Computed values

According to r²SCAN, NaVO3·H2O in P21 has a net moment of 0.0 μB/atom.

According to r2SCAN, 450 °C-annealed AlSb with an AlAs content of 40% and beryllium doping of 10^19.45 cm⁻³ (growth conditions: 900 °C, anion share 0.66, 10^−1 bar hydrogen) has a log10 of the holes per cm³ of 19.45 and a supersaturation of -0.318 eV.

At the GGA-PBE level, antiperovskite La3InO in Pm-3m shows an energy of formation of -1.4 eV/atom.

At the a fit to the RPA's screening (on r2SCAN's bands) level, PbI<sub>2</sub> in Pmmn, No. 59 shows an inverse range of the screening of 1.09 Å⁻¹.

At the r2SCAN+rVV10 level, kaolinite (Al<sub>2</sub>Si<sub>2</sub>O<sub>9</sub>H<sub>4</sub>) shows an energy of formation of -2.5 eV/atom. Experimentally, Al2Si2O9H4 (P1) has a formation enthalpy of -4098.6 kJ/mol (kaolinite, 298 K).

At the HSE level, calcite-type InBO<sub>3</sub> in R-3c, No. 167 shows a calculated least direct gap of 5.19 eV.

At the r²SCAN level, ZrCuSiP in P4/nmm shows a net moment of 0.0 μB/atom.

According to r²SCAN, GdKO<sub>2</sub> in R-3m, No. 166 has a volume of 17 Å³/atom.

At the r²SCAN level, Au<sub>5</sub>Rb (10-10) in P6/mmm, No. 191 shows a work function of 3.0 eV.

At the PBEsol level, MoS2: monolayer MoS2 with 2 Mo and 1 Pd added, structure 516ae6 shows an energy from the start of 0.98 eV.

According to a hybrid's calculation of manganese's light (HSE06 ΔSCF on r2SCAN+U's structure, scaled to measurement), AlScMgO<sub>4</sub> in P2/m, No. 10 (ion: Mn4+) has an energy of Mn⁴⁺'s ²E line of 1.98 eV.

At the r2SCAN+rVV10 level, Na2Ru3Rh3P5 in I-4m2 shows a net moment of 0.0 μB/atom.